| formula | symmetry | system | theory | result | experiment |
|---|---|---|---|---|---|
| LiNbO2 | P63/mmc | platinum replacing niobium (PtNb), on 1 of 8 sublattice sites | r2SCAN | lattice constant a 2.925 Å; c lattice constant 10.47 Å; ⟨dNN⟩ (dopant site, 6-fold coordination) 2.381 Å; relative change in volume per atom 1.869 % | - |
| Sc3PdO | Cmcm | N substituting for O, 1 in 6 | r2SCAN | lattice constant a 3.340 Å; b 11.62 Å; c lattice constant 8.534 Å; ⟨dNN⟩ (dopant site, 6-fold coordination) 2.237 Å; relative change in volume per atom 0.150 % | - |
| VAl2Cl8 | C2/c | - | r2SCAN+D3(BJ) | lattice constant a 16.90 Å; b 7.556 Å; c lattice constant 11.61 Å | - |
| BaFeAl3 | Pm-3m | manganese replacing iron (MnFe), on 1 of 7 sublattice sites | r2SCAN | lattice constant a 4.696 Å; ⟨dNN⟩ (dopant site, 6-fold coordination) 2.365 Å; relative change in volume per atom 0.654 % | - |
| AgSb2F12 | P-1 | - | r2SCAN+D3(BJ) | lattice constant a 5.078 Å; b 5.429 Å; c lattice constant 8.605 Å; calculated density 4.562 g cm⁻³; average nearest-neighbour interatomic distance 1.912 Å; mean spacing of neighbouring layers 8.327 Å | a = 5.224, b = 5.467, c = 8.779 Å (single crystal, single-crystal X-ray diffraction, on the paper's own axes) |
| Ni6BSi2 | P31m | - | r2SCAN | lattice constant a 6.074 Å; c lattice constant 2.816 Å | - |
| CoNi5 | Amm2 | palladium replacing nickel (PdNi) (site 5 of 5), on 1 of 30 sublattice sites | r2SCAN | lattice constant a 4.049 Å; b 2.458 Å; c lattice constant 12.88 Å; ⟨dNN⟩ (dopant site, 12-fold coordination) 2.520 Å; relative change in volume per atom 1.358 % | - |
| zircon-type ZrSiO4 | - | cerium replacing zirconium (CeZr), on 1 of 6 sublattice sites | r2SCAN | lattice constant a 6.687 Å; c lattice constant 6.025 Å; ⟨dNN⟩ (dopant site, 8-fold coordination) 2.306 Å; relative change in volume per atom 2.552 % | - |